Calculated properties

At the DFT-LDA level, Cl_S (site 3 of 3) in ZrSn2S3Se3 [P3m1, no. 156] (1 in 12) (remark: doubtful) shows a computed widest gap near the Fermi level of 0.230 eV.
According to DFT-LDA, Y2ScIn3Se6 [C2/m, no. 12] has a computed widest gap near the Fermi level of 0.235 eV and a computed gap between filled and empty levels of 0.235 eV.
At the DFT (r2SCAN) level, Cd6S5Se [Cm, no. 8] shows a computed widest gap near the Fermi level of 1.430 eV and a computed gap between filled and empty levels of 1.430 eV.
According to HSE06+D3(BJ), HfZr2TiS8 [P3m1] has a computed widest gap near the Fermi level of 0.990 eV and a computed gap between filled and empty levels of 0.990 eV.
At the hybrid DFT (HSE06) level, As_Te in Cs2PdSeTe [Cm, no. 8] (1 in 7) shows a computed widest gap near the Fermi level of 0.923 eV, a computed gap between filled and empty levels of 0.923 eV, a net spin moment of the cell of 1 μB and a largest spin moment on one atom of 0.358 μB.
At the DSH level, CsCaHF2 [P4/mmm, no. 123] shows a computed widest gap near the Fermi level of 7.559 eV and a computed gap between filled and empty levels of 7.559 eV.
According to GW (G0W0 from HSE06), Pd substituting for Ge (site 1 of 2) in ZrTiGe2O8 [Cmm2] (1 in 4) has a computed widest gap near the Fermi level of 3.071 eV and a computed gap between filled and empty levels of 3.071 eV.
According to evGW0@r2SCAN, MgAl2O4 spinel [Fd-3m, no. 227] has a computed widest gap near the Fermi level of 8.488 eV and a computed gap between filled and empty levels of 8.488 eV.
According to hybrid DFT (HSE06), LaCuSe2 [P21/c] has a computed widest gap near the Fermi level of 1.722 eV and a computed gap between filled and empty levels of 1.722 eV.
According to hybrid DFT (HSE06), Ca4IrO6 [R-3c, no. 167] has a computed widest gap near the Fermi level of 2.705 eV, a computed gap between filled and empty levels of 0.987 eV and a largest spin moment on one atom of 0.691 μB. Experimentally, it has an ordered moment of 0.42 μB (for Ir, 4 K, neutron powder diffraction).
According to hybrid DFT (HSE06), In substituting for Ga (site 3 of 5) in Ga7BAs4Sb4 [Amm2] (1 in 14) has a computed widest gap near the Fermi level of 0.681 eV and a computed gap between filled and empty levels of 0.681 eV.
According to hybrid DFT (HSE06), Ti_Hf in ordered Hf0.5Zr0.5O2 [I41md, no. 109] (1 in 4) has a computed widest gap near the Fermi level of 5.346 eV and a computed gap between filled and empty levels of 5.346 eV.